We ran r2SCAN on Hf3O3N2 (space group Cm) and found that its volume per atom is 13.9 Å³ per atom.
When a random alloy of As2S0.312Se2.688 (space group P21/c) is calculated with r2SCAN+rVV10, the volume per atom is 25.9 Å³ per atom.
We ran r2SCAN on CdMg₄S₅ (space group P3m1) and found that its volume per atom is 23.2 Å³ per atom.
We ran r2SCAN+rVV10 on C₁₄H₂₀Br₃IN₂ (space group C2/c) and found that its volume per atom is 12.0 Å³ per atom.
We ran r2SCAN+rVV10 on BrMgS₂Sb (space group C2/m) and found that its volume per atom is 23.2 Å³ per atom.
When monoclinic barium bismuthate (space group C2/m) is calculated with r2SCAN, the volume per atom is 16.6 Å³ per atom. In experiments on it, the volume is 16.35 Å³/atom (diffraction).
When Ni2Ta9S6 (space group P-62m) is calculated with r2SCAN, the volume per atom is 17.8 Å³ per atom.
When Cu₆MgO₈ (space group Fm3̄m) is calculated with r2SCAN, the volume per atom is 12.2 Å³ per atom.